Computed values

Compound & Space group & System & Theory & Remark & Result & observed \\
\hline
PbVO3Cl & No. 62 & - & G0W0 with spin-orbit coupling & - & computed bandgap energy 3.71 eV & band gap 2.25 eV (powder, diffuse reflectance) \\
ThCoAsN & No. 129 & - & DFT-r2SCAN & - & ρ_calc 9.24 g/cc; crystal binding energy relative to isolated atoms 5.81 eV per atom; DOS at the Fermi level 0.251 per eV per atom & - \\
LiP3H2 & No. 9 & - & the study of doping limits (r²SCAN, against HSE06's band edges) & - & p-type pinning energy relative to the VBM 0.79 eV; n-type pinning energy below the CBM 0.56 eV; lower of the two doping limits, each measured into the gap from its band edge 0.56 eV & - \\
LiCuO2 & No. 12 & - & r²SCAN+U+rVV10 & - & average volume per atom 9.1 Å³ per atom & - \\
Sc2GeN & No. 194 & (10-10) surface & RPBE & on (10−10), next to Ge and Sc & RPBE energy barrier for N2 dissociation from the molecularly adsorbed state 2.25 eV; RPBE energy barrier for dissociative chemisorption of N2(g) 1.95 eV; RPBE dissociative adsorption energy of N2 (adjacent fragments) -0.22 eV; RPBE transition-state energy for N2 dissociation 1.95 eV & - \\
Lu15W8MoO48 & No. 1 & - & DFT-r2SCAN & - & magnetic moment 0.00 μ_B/atom & - \\
CuTe & No. 186 & - & DFT-HSE06 & - & computed bandgap energy 0.00 eV & - \\
Y2Ir & No. 58 & - & DFT-r2SCAN & - & modulus of rigidity 24 GPa; Young's modulus (Y) 64 GPa & - \\